Calculated properties

We ran PET-OMat-S (machine-learned potential) on trigonal ordered Cd₀.₅Hg₀.₅S₀.₅Se₀.₅ [P3m1, No. 156] and found that its volume is 28.5 Å³ per atom.
When Pb3HfZr2Se9 [P3m1] is calculated with DFT (PBEsol), the volume is 29.0 Å³ per atom.
When rock-salt ScN [Fm-3m] is calculated with LDA+SOC, the volume is 10.8 Å³ per atom. In experiments on it, the volume is 10.94 Å³/atom (diffraction).
When InAg3O2 [R-3m] is calculated with r2SCAN+D3(BJ)-ATM, the volume is 18.6 Å³ per atom.
When ScTaPd2Si2 [R3m] is calculated with DFT (PBE), the volume is 18.0 Å³ per atom.
We ran DFT-LDA on rhombohedral InAlO₃ [R32, No. 155] and found that its volume is 10.4 Å³ per atom.
When Pt2Pd3Ge2Sn3 [P3m1] (at 4 GPa) is calculated with optB88-vdW, the volume is 20.6 Å³ per atom.
We ran PET-OMat-S (machine-learned potential) on CuCrO2 [C2/m] (+1% biaxial strain in the (001) plane) (remark: doubtful) and found that its volume is 11.7 Å³ per atom. As measured, unstrained CuCrO2 (R-3m) has a volume of 10.91 Å³/atom (diffraction).
We ran DFT (PBEsol) on Li2Ga [Cmcm] (+1.5% biaxial strain in the (010) plane) and found that its volume is 15.6 Å³ per atom. When unstrained Li2Ga (Cmcm) is measured, the volume is 15.83 Å³/atom (diffraction).
We ran PET-OMAD-S (machine-learned potential) on L12 LaPb3 [Pm-3m] (+2% biaxial strain in the (001) plane) and found that its volume is 29.6 Å³ per atom. As measured, unstrained LaPb3 (Pm-3m) has a volume of 30.16 Å³/atom (diffraction).
When SiGe5P8 [Pm] is calculated with DFT (PBE), the volume is 23.4 Å³ per atom.
We ran GFN1-xTB (tight binding) on monoclinic RuCo₃Si₈ [C2/m, No. 12] (under 6 GPa) and found that its volume is 13.9 Å³ per atom.
We ran DFT (PBE) on PdNiAg2 [Pmmm] (spins ferromagnetic) and found that its volume is 15.4 Å³ per atom.
When PtPd5Si3 [Amm2] is calculated with SevenNet-0 (machine-learned potential), the volume is 14.7 Å³ per atom.
When hexagonal Zn₂PCl [P6̄m2, No. 187] is calculated with DFT-LDA, the volume is 19.1 Å³ per atom.
When trigonal Ca₃SnI₈ [P3m1, No. 156] (under biaxial strain of -0.5% in the (0001) plane) is calculated with rev-vdW-DF2, the volume is 40.0 Å³ per atom.
When hexagonal diamond Si is calculated with DFT (PBEsol), the volume is 20.1 Å³ per atom. Measurements on Si (Fd-3m) find a volume of 20.02 Å³/atom (298 K, diffraction).
When monoclinic ordered ZrTa₀.₅Nb₀.₅Si₂ [P2/m, No. 10] is calculated with PET-OMAD-S (machine-learned potential), the volume is 17.7 Å³ per atom.
We ran GFN1-xTB (tight binding) on trigonal Ga₅AlN₆ [P3m1, No. 156] and found that its volume is 12.8 Å³ per atom.
When cubic Si₄GeC₃ [P4̄3m, No. 215] is calculated with DFT (PBEsol), the volume is 12.7 Å³ per atom.
We ran SCAN on Nb3Sn [Pm-3m] and found that its volume is 18.8 Å³ per atom. Experiment gives Nb3Sn (Pm-3n) a volume of 18.33 Å³/atom (diffraction).
When trigonal In₂BN₃ [P3m1, No. 156] is calculated with r2SCAN meta-GGA, the volume is 12.4 Å³ per atom.
We ran PET-OMAD-S (machine-learned potential) on orthorhombic SrCl₂ [Pnnm, No. 58] and found that its volume is 32.5 Å³ per atom. In experiments on SrCl2 (Fm-3m), the volume is 28.30 Å³/atom (diffraction).
When trigonal ordered Hf₀.₅Zr₀.₅Se₁.₅Te₀.₅ [P3m1, No. 156] (under biaxial strain of -0.5% in the (0001) plane) is calculated with rev-vdW-DF2, the volume is 26.1 Å³ per atom.
When orthorhombic LaMnSi₂ [Cmcm, No. 63] (under biaxial strain of -3% in the (100) plane) is calculated with DFT (PBEsol), the volume is 17.3 Å³ per atom. In the lab, unstrained LaMnSi2 (Cmcm) shows a volume of 18.86 Å³/atom (293 K, diffraction).
When hexagonal La₂LuAlO₆ [P6̄m2, No. 187] is calculated with DFT (PBE), the volume is 15.1 Å³ per atom.
We ran DFT (PBEsol) on Sn2S3Te [C2] and found that its volume is 30.0 Å³ per atom.
We ran MACE-MPA-0 (machine-learned potential) on RbKPtI6 [F-43m] (-0.75% uniaxial strain along [111]) and found that its volume is 42.1 Å³ per atom.
We ran DFT (PBEsol) on CdTe [P6422] (-2% uniaxial strain along [0001]) and found that its volume is 30.4 Å³ per atom. When unstrained CdTe (F-43m) is measured, the volume is 34.01 Å³/atom (diffraction).
We ran DFT (PBEsol) on V2O2Se [I41md] (at 1.5 GPa) and found that its volume is 13.9 Å³ per atom.
We ran GFN1-xTB (tight binding) on tetragonal PbBi₂Te₄ [I4̄m2, No. 119] (under 3 GPa) and found that its volume is 31.2 Å³ per atom.
When BaLaBiCl8 [C2] is calculated with DFT (PBEsol), the volume is 25.7 Å³ per atom.